When V$_{3}$Se$_{4}$Te$_{2}$ (P-6m2, hexagonal) is calculated with rev-vdW-DF2, the formation energy is -0.54 eV/atom. When In$_{5}$P$_{2}$Bi$_{2}$Sb (C2, monoclinic) ((001) biaxial strain, ε = +0.75%) is calculated with DFT-r2SCAN, the calculated band gap is 0.00 eV. When InS (indium monosulfide) (Pnnm, orthorhombic) (uniaxial strain ∥ [100]: +3%) is calculated with TASK (remark: doubtful), the hole mass (harmonic mean over directions) is 0.694 m_e. When Nb$_{3}$V$_{2}$W$_{3}$ (Immm, orthorhombic) is calculated with SOGGA, the density of states within about 0.2 eV of the Fermi level is 0.866 states/eV per atom. When C10H8BCl2N2 (P-1) is calculated with rVV10, the volume is 10.8 Å³/atom. When it is measured, the volume is 11.18 Å³/atom (100 K, diffraction). When SrMg$_{2}$Au$_{2}$Al$_{2}$ (R-3m, rhombohedral) is calculated with DFT-PBEsol, the volume is 22.0 Å³/atom. We ran DFT-HSE06 on FeGaO4 (I41md) and found that its volume is 9.5 Å³/atom. We ran r²SCAN+rVV10 on TaReTe$_{4}$ (Pmmn, orthorhombic) and found that its onset of strong absorption (10 per μm) is 1.082 eV, its reflectance at 589 nm is 42.13 %, its refractive index at 589 nm is 4.357, its extinction coefficient at 589 nm is 1.191, its refractive index at 193 nm is 1.517 and its extinction coefficient at 193 nm is 2.129. We ran DFT-r2SCAN on CoNi$_{5}$Cu$_{4}$ (P4/mmm, tetragonal) (uniaxial strain ∥ [100]: -0.8%) and found that its largest spin moment on one atom is 1.960 μB. When Ag2CuAlSe4 (I-4) (+1.2% uniaxial strain along [001]) is calculated with PBEsol+DMFT, the calculated band gap is 0.00 eV. When PtPdHgIn (Pmmm, orthorhombic) is calculated with vdW-DF-cx, the density of states within about 0.2 eV of the Fermi level is 0.434 states/eV per atom and the mean Fermi velocity is 6.850 10⁵ m/s. We ran PET-OMAD-S (machine-learned potential) on CdHg3Pb2Si2P8 (C2) and found that its volume is 23.6 Å³/atom. We ran N12-SX on GaAlPSb (Pmc2$_{1}$, orthorhombic) and found that its calculated band gap is 1.00 eV. We ran DFT-r2SCAN on Zn2PtSn (Cmc21) and found that its density is 10.26 g/cm³, its mean distance to the nearest neighbour is 2.614 Å, its lattice constant a is 3.912 Å, its lattice constant b is 8.874 Å, its lattice constant c is 8.292 Å and its mean distance from the Zn site to its first shell of neighbours is 3.014 Å. When Pt9AuSn2 (P4/mmm) is calculated with DFT-r2SCAN, the density of states within about 0.4 eV of the Fermi level is 0.754 states/eV per atom. We ran DFT-r2SCAN on InBAs$_{2}$ (Cm, monoclinic) and found that its density of states within about 0.4 eV of the Fermi level is 0.089 states/eV per atom. When Ti$_{2}$Cu (Fd-3m, cubic) is calculated with DFT-r2SCAN, the density of states within about 0.4 eV of the Fermi level is 0.797 states/eV per atom, the spin polarisation near the Fermi level is 6.92 % and the largest spin moment on one atom is 0.702 μB. We ran AM05 on Ta$_{4}$V (I4/m, tetragonal) and found that its density of states within about 0.2 eV of the Fermi level is 1.458 states/eV per atom. When Rb$_{4}$RuO$_{4}$ (C2/m, monoclinic) is calculated with MACE-MPA-0+D3(BJ) (machine-learned potential), the formation energy is -1.37 eV/atom. We ran r²SCANh on Ruddlesden-Popper Sr2TiO4 (I4/mmm) and found that its calculated smallest direct gap is 3.395 eV. We ran DFT-PBEsol on TiNb$_{2}$WC$_{4}$ (R3m, rhombohedral) and found that its volume is 10.5 Å³/atom. We ran DFT-r2SCAN on hexagonal close-packed nickel ((10-10) biaxial strain, ε = -1%) and found that its lowest optical phonon at the zone centre (negative if imaginary) is 109.3 cm⁻¹. When Hf$_{2}$ZrTiSi$_{4}$ (Pm, monoclinic) is calculated with BLYP (remark: doubtful: it includes the strain energy of another functional's geometry), the formation energy is -0.58 eV/atom. We ran DFT-PBEsol on Sc2LiGa2 (P4/mbm) and found that its lowest optical phonon at the zone centre (negative if imaginary) is 87.59 cm⁻¹.